Ga5P2As2Sb (Imm2), on the lattice of Al5P2As2Sb | PBEsol | compression modulus: 66 GPa
3C-gallium(III) phosphide | GFN1-xTB (tight binding) | compression modulus: 69 GPa [experiment: bulk modulus 89 GPa (cubic)]
Al<sub>4</sub>GaPAs<sub>4</sub> (R3m) | GFN1-xTB (tight binding) | compression modulus: 65 GPa
Zn<sub>5</sub>CdSeTe<sub>5</sub> (P3m1) | SevenNet-l3i5 (machine-learned potential) | compression modulus: 42 GPa
LaRbAsCl (R3m) | PET-OMAD-S (machine-learned potential) | compression modulus: 29 GPa
Mg<sub>6</sub>S<sub>3</sub>SeTe<sub>2</sub> (P3m1) | PET-OMAD-S (machine-learned potential) | compression modulus: 45 GPa
alpha-quartz germania | PET-OMat-S (machine-learned potential) | compression modulus: 38 GPa [experiment: bulk modulus 42 GPa (single crystal, from measured single-crystal elastic constants)]
As (Pm-3m) | PET-OMAD-S (machine-learned potential) | compression modulus: 82 GPa [experiment: As (R-3m): bulk modulus 59 GPa]
In2Ga2P3Sb (Amm2) | PBEsol | compression modulus: 64 GPa
ZnIn2SnO6 (R-3) | SevenNet-l3i5 (machine-learned potential) | compression modulus: 122 GPa
In<sub>2</sub>SbAs (P-4m2) | PBE | compression modulus: 42 GPa
Ta2Nb2CN3 (P4/mmm) | PBE | compression modulus: 319 GPa